Simulation summary

SrLiSb in #62 was studied in DFT-HSE06, where its 300 K lattice thermal conductivity (LTC) along a from the Peierls–Boltzmann equation using HSE06 equals 3.03 W m-1 K-1, its bb component of the lattice thermal conductivity tensor at 300 K (BTE with HSE06 force constants) equals 3.97 W m-1 K-1, its κL along c at 300 K (HSE06, phonon BTE) equals 2.38 W m-1 K-1, its Λ50 at 300 K (phonon BTE, HSE06) equals 24.1 nm, its direction-averaged LTC in the isotopically pure limit at 300 K (phonon BTE at the HSE06 level) equals 3.16 W m-1 K-1 and its fraction of the scattering of heat-carrying phonons arising from four-phonon (4ph) processes in an HSE06 Boltzmann transport calculation at 300 K equals 19.0 %. Within DFT-r2SCAN, Gd2SrSe4 in #122 is found to have a shear modulus of 30 GPa and an E of 76 GPa. Within DFT-r2SCAN, AlPt4La2Si3 in #115 is found to have a net magnetization of 0.00 Bohr magnetons per atom. Within DFT-r2SCAN, Ni2Ca5Sb in #140 is found to have a shear modulus of 20 GPa and an E of 51 GPa. SnTe2 in I-42d was studied in DFT-r2SCAN, where its net magnetization equals 0.00 Bohr magnetons per atom. Within r2SCAN+rVV10, calcium-ferrite-type CaGa2O4 in #62 is found to have an atomic volume of 10.2 Å³ per atom. Experimentally, CaGa2O4 (P21/c) has a volume of 13.29 Å³/atom (diffraction). Within vdW-DF-cx, Sn5Se6 in R-3m is found to have a density of 6.15 g cm⁻³, an energy relative to the most stable decomposition products of 15 meV/atom and a DOS at EF of 0.42 per eV per atom. Within DFT-r2SCAN, Hf6CO2 in P-31m is found to have a formation enthalpy of -1.46 eV per atom. an Au2Mg4Ca(111) slab in #136 was studied in DFT-r2SCAN, where its E_vac − EF equals 3.34 eV. Within DFT-r2SCAN, Li3OCl in Pm-3m is found to have a net magnetization of 0.00 Bohr magnetons per atom. an In5As3S3(010) slab in #25 was studied in r2SCAN+rVV10, where its surface formation energy equals 0.67 J m⁻². Within DFT-r2SCAN, Sc4C2As in Cmcm is found to have an average 400–700 nm optical absorption per particle volume for a small spherical nanoparticle in water of 11.9 μm² per μm³. Ta2MnZn2O8 in #15 was studied in r2SCAN+U, where its atomic volume equals 11.5 Å³ per atom. When it is measured, the volume is 11.48 Å³/atom (diffraction). Within DFT-r2SCAN, Al3Ho4Li in #139 is found to have a bulk modulus B of 61 GPa. Within DFT-HSE06, HfDy2S5 in #62 (remark: 4f levels left out) is found to have a calculated min. direct gap of 2.00 eV. Within DFT-r2SCAN, RuCa2Ge2 in #12 is found to have a formation enthalpy of -0.63 eV per atom.